Calculated properties

## Ta2O5 [Cmmm], at 5 GPa
HSE06@PBE results
calculated direct gap Eg,dir: 4.609 eV
measured: Ta2O5 (Amm2) at ambient pressure: band gap = 4.0 eV (powder, diffuse reflectance)

## Mo4S5Se3 [P3m1, no. 156], ε_biax = -2.4% in the (0001) plane
GFN1-xTB (tight binding) results
remark: doubtful: it relaxed to a cell whose proportions differ from the given one's by over 8%
V/N: 18.0 Å^3/atom

## rocksalt TaC [Fm-3m, no. 225]
DFT-r2SCAN results
V/N: 11.1 Å^3/atom
measured: volume = 11.04 Å³/atom (diffraction)

## Sn3SSe2 [P-3m1]
DFT-PBE results
D_calc: 5.623 g/cm^3
average nearest-neighbour interatomic distance: 2.983 Å
a: 4.237 Å
unit-cell edge length c: 10.37 Å
Sn-site bond length averaged over the 6 nearest neighbours: 2.996 Å

## ScAlBi2 [R3m, no. 160]
PET-OMat-S (machine-learned potential) results
bulk elastic modulus: 35 GPa

## Mo3ReS5Se3 [P3m1, no. 156], ε_biax = -1.6% in the (0001) plane
PBE+D3(BJ) results
lattice strain perpendicular to the (0001) planes: 0.669 %

## AuBiO2 [P4mm]
PBE+D3(BJ) results
V/N: 15.5 Å^3/atom

## Mn2NiAuSb2 [R3m, no. 160], ε_biax = +1% in the (0001) plane
PET-OMat-S (machine-learned potential) results
energy relative to the unstrained structure: 1.608 meV/atom
average in-plane stress (tensile positive): 1.319 GPa

## InAl3O6 [Cm], +0.5% biaxial strain in the (001) plane
DFT-PBE results
V/N: 11.0 Å^3/atom

## Ge2Au2Te5 [P-3m1], -1.6% uniaxial strain along [1-100]
DFT (LDA) results
remark: doubtful
electronic DOS in a window of about ±0.2 eV centered on the Fermi energy: 0.393 states/eV per atom

## Sn3Ge [P-4m2, no. 115], ε_biax = -1.6% in the (001) plane
PET-OMAD-S (machine-learned potential) results
V/N: 31.2 Å^3/atom

## cubic perovskite SrTiO3
DFT-r2SCAN results
electron band mass: 0.60 m_0
measured: electron mass = 1.8 mₑ (roughly, a density-of-states mass, at light doping, below 9 K, from the electronic specific heat, on Nb-doped single crystals)

## Ta2NbN3 [P-6m2]
DFT (LDA) results
remark: doubtful: it includes the strain energy of another functional's geometry
formation enthalpy: -1.56 eV/atom

## Pd2AgSn2 [P3m1, no. 156]
DFT-PBEsol results
V/N: 19.1 Å^3/atom

## Sn2SeTe [Cm], +1.5% uniaxial strain along [001]
MACE-MPA-0 (machine-learned potential) results
energy relative to the unstrained structure: -0.352 meV/atom
stress along the uniaxial loading direction (positive for tension): -0.030 GPa

## Sn2GeSi [Pmm2, no. 25], (001)-plane biaxial strain: +3%, cell clamped out of plane
DFT-PBE results
calculated bandgap: 0.00 eV

## WSn3O8 [Pmmm, no. 47], (100)-plane biaxial strain: +1%, cell clamped out of plane
DFT-PBEsol results
average nearest-neighbour interatomic distance: 2.043 Å
shortest W–X distance (X in the first shell): 1.940 Å
distance from tungsten to the furthest atom in its first coordination sphere: 2.066 Å

## Be2Mn [P63/mmc, no. 194], (0001)-plane biaxial strain: +1.6%, cell clamped out of plane
TPSS results
electronic DOS in a window of about ±0.4 eV centered on the Fermi energy: 0.681 states/eV per atom

## rocksalt SnS [Fm-3m, no. 225]
DFT-PBEsol results
longitudinal acoustic velocity (polycrystalline average): 4.565 km s⁻¹
aggregate shear-wave velocity VS: 2.585 km s⁻¹
Debye temperature derived from elastic moduli: 296.1 K
measured: SnS (Pnma): longitudinal speed of sound = 3715 m/s (ultrasonic pulse echo), transverse speed of sound = 1701 m/s, or 1.701 km/s (ultrasonic pulse echo); SnS (phase not stated): Debye temperature = 270 K (80 K)

## In2TeSe [P3m1, no. 156]
r²SCAN+D3(BJ) results
electron band mass: 0.10 m_0

## Si2GeSn [P3m1, no. 156], (0001)-plane biaxial strain: +3%, cell clamped out of plane
PET-OMAD-S (machine-learned potential) results
energy relative to the unstrained structure: 19.70 meV/atom
average in-plane stress (tensile positive): 4.094 GPa

## BaSrZrTiO6 [P42/m, no. 84]
LAK results
remark: doubtful: it includes the strain energy of another functional's geometry
energy relative to the ordered I-4 structure: -3.406 meV/atom

## rocksalt AgCl [Fm-3m, no. 225], P = 1 GPa
DFT-PBE results
calculated direct gap Eg,dir: 3.064 eV
measured: AgCl (Fm-3m) at ambient pressure: smallest direct gap = 5.15 eV (single crystal, direct transition at zone centre)

## CdCl2, freestanding sheet
PBEsol+D3 results
electron band mass: 0.44 m_0